rock-salt NaBr, +1.5% biaxial strain in the (001) plane
functional: PET-OMat-S (machine-learned potential)
remark: without LO-TO splitting
highest Γ-point phonon frequency: 132 cm⁻¹
observed: NaBr (Fm-3m): highest zone-centre phonon = 135 cm⁻¹ (film, far-infrared transmission)

ZnHgCdS3 [Imm2, orthorhombic]
functional: Stillinger-Weber (force field)
remark: without LO-TO splitting
highest Γ-point phonon frequency: 442 cm⁻¹

RuNiSi [F-43m]
functional: r²SCAN
remark: without LO-TO splitting
highest Γ-point phonon frequency: 290 cm⁻¹

AlPS4 [I-4, tetragonal]
functional: PET-OMAD-S (machine-learned potential)
remark: without LO-TO splitting
highest Γ-point phonon frequency: 538 cm⁻¹

SrCaAsBr [P4/mmm]
functional: WC
remark: without LO-TO splitting
highest Γ-point phonon frequency: 178 cm⁻¹

GaSc2PAs2 [P-6m2, hexagonal]
functional: SevenNet-l3i5 (machine-learned potential)
remark: without LO-TO splitting
highest Γ-point phonon frequency: 385 cm⁻¹

ZnPtLa2Ge2 [P-6m2, hexagonal]
functional: PET-OMAD-S (machine-learned potential)
remark: without LO-TO splitting
highest Γ-point phonon frequency: 216 cm⁻¹

InPt6P [P4/mmm, tetragonal]
functional: PET-MAD-S 1.6 (machine-learned potential)
remark: without LO-TO splitting
highest Γ-point phonon frequency: 184 cm⁻¹

Ga3Nb3N8 [Pm]
functional: PET-MAD-S 1.6 (machine-learned potential)
remark: without LO-TO splitting
highest Γ-point phonon frequency: 903 cm⁻¹

ordered In0.5Al1.5O3 [R3, rhombohedral]
functional: MACE-MPA-0 (machine-learned potential)
remark: without LO-TO splitting
highest Γ-point phonon frequency: 692 cm⁻¹

AlGa2PAs2 [I-4m2, tetragonal]
functional: PBE
remark: without LO-TO splitting
highest Γ-point phonon frequency: 377 cm⁻¹

ThAl [Cmcm], +3.6% uniaxial strain along [100]
functional: r²SCAN
remark: without LO-TO splitting
highest Γ-point phonon frequency: 340 cm⁻¹

CuGdCeO4 [Cmcm, orthorhombic]
functional: MACE-MPA-0 (machine-learned potential)
remark: without LO-TO splitting
highest Γ-point phonon frequency: 528 cm⁻¹

AlInSc2N4 [P2/m, monoclinic], -1.5% biaxial strain in the (001) plane, other dimensions held
functional: LDA
remark: without LO-TO splitting
highest Γ-point phonon frequency: 722 cm⁻¹

CdCl2 [R-3m, rhombohedral], +3% shear strain between [1-100] and [0001]
functional: MACE-MPA-0+D3(BJ) (machine-learned potential)
remark: without LO-TO splitting
highest Γ-point phonon frequency: 230 cm⁻¹

alpha-MoTe2, +3.6% uniaxial strain along [1-100]
functional: r2SCAN+rVV10
remark: without LO-TO splitting
highest Γ-point phonon frequency: 290 cm⁻¹
observed: unstrained MoTe2 (P63/mmc): highest zone-centre phonon = 290 cm⁻¹ (micro-Raman)

RbN2 [I4/mmm, tetragonal], +1.5% biaxial strain in the (100) plane, other dimensions held
functional: PBEsol
remark: without LO-TO splitting
highest Γ-point phonon frequency: 1956 cm⁻¹

Sn2SSe [R-3m], -3% biaxial strain in the (10-10) plane
functional: PET-OMAD-S (machine-learned potential)
remark: without LO-TO splitting
highest Γ-point phonon frequency: 182 cm⁻¹

WMoO6 [P4mm], -1.6% biaxial strain in the (001) plane
functional: PBEsol
remark: without LO-TO splitting
highest Γ-point phonon frequency: 1060 cm⁻¹

GaSe, freestanding sheet, -0.8% biaxial strain in its plane
functional: PBEsol
remark: without LO-TO splitting
highest Γ-point phonon frequency: 316 cm⁻¹

HfSrO3 [Pnma, orthorhombic]
functional: PBEsol
remark: without LO-TO splitting
highest Γ-point phonon frequency: 811 cm⁻¹

ReSSe [P-3m1, trigonal]
functional: vdW-DF-cx
remark: without LO-TO splitting
highest Γ-point phonon frequency: 378 cm⁻¹

La4PdCoO8 [C2/m]
functional: MACE-MPA-0 (machine-learned potential)
remark: without LO-TO splitting
highest Γ-point phonon frequency: 700 cm⁻¹

La2Ge [P6_3/mmc, hexagonal]
functional: PET-OMat-S (machine-learned potential)
remark: without LO-TO splitting
highest Γ-point phonon frequency: 149 cm⁻¹